According to r²SCAN, BeTa₄Ge (space group P4/mcc) has a compression modulus of 209 GPa.

At the r²SCAN level, a (112)-oriented CoFe₄SiB₂ surface (space group I4/mcm) shows a surface energy of 2.24 J/m^2.

At the r²SCAN level, the (010) surface of Zr3AlC (space group Cmcm) shows a work function φ of 3.82 eV.

According to r²SCAN, a (010)-oriented ordered AgTe₀.₅Se₀.₅ surface (space group Cm) has a DFT-r2SCAN adsorption energy of atomic oxygen of 1.884 eV, a ΔE_ads(OOH) at the r²SCAN level of 4.65 eV and a ΔE(O*) − ΔE(OOH*) computed with r2SCAN of -2.76 eV.

According to r²SCAN, a (101)-oriented WNb₄Si₃ surface (space group I4/mcm) has a surface energy of 2.62 J/m^2.

According to r²SCAN, In₂CdAg₂S₅ (space group C222₁) has an enthalpy of formation of -0.62 eV atom⁻¹.

At the r²SCAN level, a (110)-oriented Fe₁₇Mn₁₂ surface (space group I-43m) shows a surface energy of 2.07 J/m^2.

At the HSE06, as a correction to r²SCAN+rVV10 level, a (11-20)-oriented ordered Hg₀.₈Cd₀.₂S surface (space group P3m1) shows an ionisation energy (IE) of the most stable crystal face calculated with HSE06 of 5.68 eV and an electron affinity χ calculated with HSE06 of 4.98 eV.

At the r²SCAN level, a (10-12)-oriented HgSb₂O₆ surface (space group P-31m) shows an ionization energy of 7.23 eV.

According to r²SCAN, Ru63Sb (space group Fmm2) has a total magnetic moment per atom of 0.00 μB/atom.

According to r²SCAN, Sr2Mg16Ga (space group R3m) has a total magnetic moment per atom of 0.00 μB/atom.

According to r²SCAN+rVV10, Nb₁₅In₁₆AgO₄₈ (space group P1) has a total magnetic moment per atom of 0.00 μB/atom.

At the GGA-PBEsol level, InCuSr₂O₃S (space group P4/nmm) shows a calculated minimum direct band gap of 0.74 eV. In experiments on it, the band gap is 2.29 eV (powder, diffuse reflectance).

At the the study of adsorption in HSE06+D4 (starting from r²SCAN+rVV10's structures) level, a (110)-oriented Sn₅AuSe₄ surface (space group I4/m) (slab: large) shows a HSE06-D4 adsorption energy of CO of -0.16 eV.

According to r²SCAN, ordered Mg₁.₅Cd₀.₅Au₃ (space group P2₁/m) has a calculated band-gap energy of 0.00 eV.

At the HSE level, MgBiO₃ (space group P2₁/c) shows a calculated minimum direct band gap of 2.75 eV and a calculated band gap with SOC of 2.19 eV.

According to r²SCAN, a (112)-oriented Sn₃La₆O₂ surface (space group Cmmm) has a work function φ of 2.49 eV.

At the r²SCAN level, SrSn3 (space group R-3m) shows an elastic shear modulus of 14 GPa and a Young modulus of 36 GPa.

According to r²SCAN, Pt₇Y₃Si₄ (space group C2/m) has a cell volume per atom of 17.0 Å^3/atom.

According to GGA-PBEsol, Ga₂Rh₂La (space group P4/nmm) (face: (0 0 1)) has a Wulff-averaged surface energy of 1.39 J/m^2, a relative area of the most exposed facet family in the Wulff construction of 43 %, a particle flatness (Wulff model) of 1, an equilibrium crystal shape (ECS) elongation of 1, a sphericity of the equilibrium crystal shape of 0.96 and an energy of formation for a particle 5 nanometres in size of -0.603 eV atom⁻¹.

At the r²SCAN-L level, Bi2(SeO3)2(SeO4) (space group C2/c) (element: Se) shows a mean shielding of ⁷⁷Se of 442 ppm and a spread of ⁷⁷Se's shielding between its sites of 294 ppm.

At the r²SCAN level, a (210)-oriented Mn₃MoB₄ surface (space group Pm) shows a surface energy of 2.52 J/m^2.

According to r²SCAN+U, a (100)-oriented SnTiO₄ surface (space group Cmmm) has a surface energy of 1.33 J/m^2.

According to r²SCAN+rVV10, Ba₅P₄ (space group Cmce) has an enthalpy of formation of -1.29 eV atom⁻¹.

According to r²SCAN, SnMgK₂Te₄ (space group I-42m) has a density of 4.35 g/cm³, an E_compound − E_competing phases of -20 meV/atom and a cohesion energy of 2.89 eV atom⁻¹.

At the r²SCAN level, Co₈ScPr₃Sb₈ (space group P4/mmm) (remark: 4f moments left out; the magnetic order is undecided) shows a total magnetic moment per atom of 0.00 μB/atom.

According to r²SCAN, a (11-1)-oriented GaBi₂O₅ surface (space group C2/c) has a surface energy of 0.59 J/m^2.

At the r²SCAN+rVV10 level, a (20-21)-oriented NiAs-type cobalt monoantimonide surface (space group P6₃/mmc) shows a work function φ of 4.67 eV.

At the r²SCAN+rVV10 level, PdNb₂Te₆ (space group C2/m) shows a total magnetic moment per atom of 0.00 μB/atom.

At the r²SCAN level, Ni₂CsAs₂ (space group C2/m) shows a density of 5.72 g/cm³, an E_compound − E_competing phases of -54 meV/atom, a cohesion energy of 3.62 eV atom⁻¹ and an electronic density of states at the Fermi level N(EF) of 0.32 per eV per atom.

According to r²SCAN, CsCl-type RhMg has a density of 7.17 g/cm³, an E_compound − E_competing phases of -62 meV/atom, a cohesion energy of 4.04 eV atom⁻¹ and an electronic density of states at the Fermi level N(EF) of 0.45 per eV per atom.

According to r²SCAN+rVV10, ZnCd₂S₃ (space group Cc) has a density of 4.66 g/cm³, an E_compound − E_competing phases of 8 meV/atom and a cohesion energy of 3.10 eV atom⁻¹.